r²SCAN predicts that the BaZrOs3PtAl3(001) surface [Pmmn] has an E_vac − EF of 2.12 eV.
PBEsol gives the Ti2GaAl4Ge(001) surface [C2/m] an E_vac − EF of 4.40 eV.
r2SCAN+rVV10 gives the NaTaTe2(10-3) surface [P21/m] an E_vac − EF of 2.71 eV.
r2SCAN, harmonic predicts that TaO(AsO4) [Cmc21] has a r2SCAN-calculated lowest optical vibrational frequency at Γ (minus sign for imaginary modes) of 79 cm-1, a r2SCAN frequency of the highest-lying Γ phonon before the LO-TO correction of 1057 cm-1, a softest cell-doubling zone-boundary phonon in r2SCAN (imaginary frequencies given as negative) of 45 cm-1, a largest-magnitude imaginary frequency in the r2SCAN phonon spectrum (shown as negative, 0 if none) of 0 cm-1, a highest frequency in the r²SCAN phonon dispersion of 1061 cm-1 and an average phonon frequency (r2SCAN) of 407 cm-1.
r²SCAN predicts that KLiBaSrH6 [F-43m] has an atomic volume of 16.4 Å³/atom.
r²SCAN predicts that Cu2WO4 [C2/c] has an atomic volume of 12.6 Å³/atom. In experiments on Cu2WO4 (P1), the volume is 12.58 Å³/atom (diffraction).
r²SCAN gives Li4Cu2SbAsS8 [Cm] a total magnetic moment per atom of 0.00 μ_B/atom.
r2SCAN+rVV10 predicts that ZnGaSbTe [Pmn21] has a total (electronic + ionic) dielectric constant ε0 for screening of a point charge of 12.9.
r²SCAN predicts that the (20-1) surface of Nb6O [C2/m] has an E_vac − EF of 3.80 eV.
r2SCAN+rVV10 gives RbTmZrSe4 [P-1] an atomic volume of 31.6 Å³/atom.
HSE06 predicts that Ra2Ba2O(O2)3 [P4/nmm] has a computed Eg of 3.11 eV.
r²SCAN predicts that BaPbBiSbO6 [P21] has a bulk elastic modulus of 99 GPa.
r²SCAN gives TaWB2 [C2/m] a computed Eg of 0.00 eV.
r²SCAN predicts that the FeNi3Si2P10(1-11) surface [P-1] (spin polarisation off) has a specific surface energy of 1.05 J/m2.
r²SCAN gives Ti2BiO [Cmcm] (remark: the magnetic order is undecided) a total magnetic moment per atom of 0.00 μ_B/atom.
r²SCAN gives CaBi4O9 [P2/c] a bulk elastic modulus of 82 GPa.